| Compound | Space group | System | Theory | Remark | Result | observed |
|---|---|---|---|---|---|---|
| Cd$_4$Mg$_2$S$_3$Se$_3$ | P3m1, no. 156 | biaxial ε$_∥$ = -1%, (0001) plane | r²SCAN | - | strain along the (0001) plane normal 0.907 % | - |
| Hf$_4$AsSnN$_2$ | P-6m2, no. 187 | - | PET-OMat-S (machine-learned potential) | without LO-TO splitting | highest-frequency Γ mode without LO–TO splitting 479 cm^-1 | - |
| CuTiZr$_2$ | P4/mmm, no. 123 | - | HISS | - | calculated E$_g$ 0.00 eV | - |
| CaSrF$_4$ | R-3m, no. 166 | - | r²SCAN | without LO-TO splitting | highest-frequency Γ mode without LO–TO splitting 333 cm^-1 | - |
| Al$_2$GaInLa | Cmcm, no. 63 | - | r²SCAN | - | volume 22.3 A^3/atom | - |
| L12 NbRu3 | Pm-3m | +2% uniaxial strain along [001] | HISS | - | lowest zone-center optical phonon frequency (negative if imaginary) 125.4 cm^-1 | - |
| galena (PbS) | Fm-3m | -0.5% uniaxial strain along [110] | HSE06 | without LO-TO splitting | highest-frequency Γ mode without LO–TO splitting 45 cm^-1 | unstrained PbS (Fm-3m): highest zone-centre phonon = 65 cm⁻¹ (at 300 K) |
| TlPdPt | C2/m, no. 12 | - | GGA-PBEsol | - | lowest zone-center optical phonon frequency (negative if imaginary) 68.59 cm^-1 | - |
| Co3PtN | Pm-3m | +1% biaxial strain in the (001) plane | HSE06 | - | volume 11.3 A^3/atom | - |
| Mn$_2$Sn$_2$S$_3$Te | Pm, no. 6 | - | GGA-PBEsol | - | heat of formation -0.32 eV atom⁻¹ | - |
| LaNa$_2$CsI$_6$ | R3, no. 146 | - | TPSS | doubtful | harmonic mean of the directional hole effective masses 1.867 m_0 | - |
| Cu$_2$Te$_2$S | C2/m, no. 12 | lattice parameters set to Ag$_2$Te$_2$S values | r²SCAN | doubtful: a control may not isolate what it is meant to, or may not be quite as described | mean nearest-neighbour (NN) spacing 2.456 Å; mean first-shell distance at the Cu site 2.685 Å | - |